We ran r²SCAN on SrNi2Si2 [I4/mmm] and found that its density of states N(E) averaged over approximately E_F ± 0.4 eV is 0.557 states/eV per atom. We ran PBEsol+DMFT on Ni2AuCu [P4/mmm] and found that its maximum long-time d-shell magnetic moment in the paramagnetic phase is 0.367 Bohr magnetons, its largest instantaneous d-shell magnetic moment is 1.009 Bohr magnetons and its quasiparticle mass enhancement is 2.504. When trigonal ordered Hg0.25Mg0.75Se0.75Te0.25 [P3m1] is calculated with HSE, the frequency of the lowest Γ-point optical mode (negative values denote imaginary frequencies) is 26.25 1/cm. We ran GGA-PBEsol on cubic CsTaF3 [Pm-3m] (remark: doubtful: the cells may be in different spin or electronic states, so their differences needn't come from the stated change) and found that its max. Γ phonon freq. (computed cell) is 416.9 1/cm. We ran HSE on triclinic trizinc divanadate [P-1] (remark: without LO-TO splitting) and found that its highest phonon wavenumber at q = 0 (without LO–TO splitting) is 943 1/cm. We ran GGA-PBEsol on hexagonal YRuP [P-62m] and found that its 300 K lattice-scattering resistivity in the basal plane is 191.4 μΩ·cm, its EPC constant λ is 0.310 and its electron mean free path at 300 K is 7.373 nm. When tetragonal KBa2PO [P4/mmm] is calculated with HSE, the calculated minimum direct energy gap is 1.142 eV. We ran DFT-LDA on L21 AuAgZn2 and found that its formation enthalpy is -0.17 eV/atom. When monoclinic CaMg3SnN4 [Cm] is calculated with r²SCAN, the ⟨d⟩ from the Ca site to its 2 NNs is 2.508 Å. We ran GGA-PBEsol on cubic PbZn3Se4 [P-43m] (at the lattice parameters of PbZn3S4) (remark: doubtful: the gap is so narrow that the bands may be crossed or inverted) and found that its calculated E_gap is 0.02 eV. When trigonal VZr2S6 [P-31m] is calculated with PBEsol+SOC, the total magnetic moment per atom is 0.11 μ_B/atom. When cubic Heusler MnNi2Ga is calculated with HSE (remark: doubtful), the frequency of the lowest Γ-point optical mode (negative values denote imaginary frequencies) is 194.9 1/cm. We ran r2SCAN+D3(BJ)-ATM on rhombohedral Sr2AuO2Br [R-3m] (remark: doubtful) and found that its harmonic mean of the directional hole effective masses is 6.279 m_e. We ran GGA-PBEsol on rhombohedral NbMo2C2 [R-3m] and found that its bulk resistivity at room temperature is 21.0 μΩ·cm. When InAl2NP2 [P3m1] is calculated with PET-OMat-S (machine-learned potential) (remark: without LO-TO splitting), the highest phonon wavenumber at q = 0 (without LO–TO splitting) is 670 1/cm. We ran HSE on tetragonal Ta2Cu [I4/mmm] (at the lattice parameters of Ta2Pt) and found that its calculated E_gap is 0.00 eV. We ran HSEsol on CsAgMgTe2 [I-4m2] and found that its calculated minimum direct energy gap is 2.360 eV. When CsKAu2Se2 [Amm2] is calculated with HSE, the V/N is 35.8 Å^3/atom. When monoclinic sodium metaborate [Cc] is calculated with r²SCAN (remark: without LO-TO splitting), the highest phonon wavenumber at q = 0 (without LO–TO splitting) is 1466 1/cm. We ran HSE on wurtzite zinc telluride ((11-20) in-plane biaxial strain of +3%, no out-of-plane cell relaxation) (remark: without LO-TO splitting) and found that its highest phonon wavenumber at q = 0 (without LO–TO splitting) is 162 1/cm. Measurements on unstrained ZnTe (zinc blende, F-43m) find a highest zone-centre phonon of 177 cm⁻¹ (single crystal, 300 K, off-resonance Raman). When Y5AlN6 [Cmmm] is calculated with HSE, the frequency of the lowest Γ-point optical mode (negative values denote imaginary frequencies) is -315.7 1/cm. When SrCa2SSe2 [Immm] is calculated with PET-OMat-S (machine-learned potential), the V/N is 27.0 Å^3/atom. We ran HSE on monoclinic InGaAl4N6 [Cm] and found that its calculated E_gap is 3.63 eV. When tetragonal Fe6AlGe [P4/mmm] is calculated with LDA (VWN), the calculated E_gap is 0.00 eV. When Al3P2As [P3m1] is calculated with GFN1-xTB (tight binding), the B_0 is 69 GPa. We ran mBEEF on orthorhombic InTiZnGa [Pmmm] and found that its density of states N(E) averaged over approximately E_F ± 0.2 eV is 0.298 states/eV per atom and its mean Fermi speed is 6.601 10⁵ m/s. We ran DFT-LDA on baddeleyite-type TaNO (biaxial ε_∥ = +2%, (001) plane) and found that its energy difference ΔE with respect to the unstrained lattice is 13.82 meV/atom and its average of the two in-plane principal stresses (tension taken as positive) is 10.70 GPa. We ran HSE on stannite-type copper zinc tin sulphide and found that its calculated E_gap is 1.20 eV. When orthorhombic RbKScF5 [Pmmm] is calculated with HISS+SOC, the calculated E_gap is 9.53 eV. When Mo2WRuCN [C2] is calculated with GGA-PBEsol, the V/N is 11.8 Å^3/atom. We ran r²SCAN on monoclinic AgHg2GaSe2S2 [Cm] (at the lattice parameters of AgHg2InSe2S2) (remark: without LO-TO splitting) and found that its highest phonon wavenumber at q = 0 (without LO–TO splitting) is 318 1/cm. When Mg2Cd2HgTe5 [Imm2] (-1.6% biaxial strain in the (100) plane) is calculated with GGA-PBEsol (remark: doubtful), the mean electronic dielectric constant ε_∞ is 8.114 and the isotropically averaged refractive index n(λ → ∞) is 2.849.